SrAuO2 (C2/m), -1% uniaxial strain along [010]
functional: PBEsol
remark: doubtful
hole effective mass (harmonic mean over directions): 1.349 m_0

Hf3Pd4Si4 (Immm), on the lattice of Nb3Pd4Si4
functional: PBEsol
polycrystalline shear modulus in the Voigt-Reuss-Hill approximation: 107.0 GPa
modulus of elasticity (Hill average): 276.6 GPa
isotropic Poisson ratio (VRH): 0.292
polycrystalline P-wave velocity: 5.806 km/s
transverse acoustic velocity vT in polycrystalline form: 3.147 km/s
ΘD (elastic): 424.0 K

Mn4TaNbO9 (P3c1), on the lattice of Mg4TaNbO9
functional: PBEsol
magnetization M: 1.3 Bohr magnetons per atom

Ti2Ni2Au (P4/mbm)
functional: PBEsol
V/N: 14 Å³ per atom

CH3N3O2Se (P-1), at 2 GPa
functional: LDA
computed smallest direct gap: 3.446 eV

SeBr3 (Cm)
functional: rev-vdW-DF2
computed smallest direct gap: 1.241 eV

C6F4Br2 (P21/c)
functional: r2SCAN+D3(BJ)-ATM
average electron effective mass: 0.68 m_0

chalcopyrite AgAlS2
functional: PBEsol
V/N: 21 Å³ per atom
experimental value: volume 20.80 Å³/atom (diffraction)

C10H18 (P2_1/c), at 0.5 GPa
functional: TM
remark: doubtful
average electron effective mass: 1.79 m_0

ordered Si0.5Ge0.5S2 (I-4), -3% biaxial strain in the (100) plane, other dimensions held
functional: HSE06
average nearest-neighbor distance: 2.133 angstrom
minimum first-shell distance around Si: 2.115 angstrom
maximum distance from Si to its first-shell neighbors: 2.120 angstrom

Fe5Sn (P4/mmm)
functional: PBEsol
magnetization M: 1.8 Bohr magnetons per atom

RbFeI3 (P6_3/mmc), spins parallel
functional: HSE06
largest local magnetic moment (spin contribution): 3.563 Bohr magnetons

ordered Mg0.5Zn0.5LaIn (Immm)
functional: r2SCAN+SOC
ΔHf: -0.4 eV per atom

ordered Sc0.6In0.4N (Immm), +3% biaxial strain in the (100) plane, other dimensions held
functional: r2SCAN
remark: without LO-TO splitting
highest phonon wavenumber at q = 0 (without LO–TO splitting): 578 1/cm

TiPt2Al4 (R-3m), +0.75% biaxial strain in the (11-20) plane
functional: PBEsol
magnetization M: 0.1 Bohr magnetons per atom

Al4PNSb2 (I-42m)
functional: MACE-MPA-0 (machine-learned potential)
ΔHf: -0.4 eV per atom